Calculated properties

PBE+U gives orthoferrite FeYbO3 (Pnma, #62) a cell parameter a of 5.619 Å, a unit-cell parameter b of 7.633 Å and a length of lattice vector c of 5.311 Å. Experiment gives it a = 5.557, b = 7.57, c = 5.233 Å (diffraction, on the paper's own axes).
HSE06 gives stannite SnCoCu2S4 (remark: without LO-TO splitting) a highest phonon wavenumber at q = 0 (without LO–TO splitting) of 354 cm-1.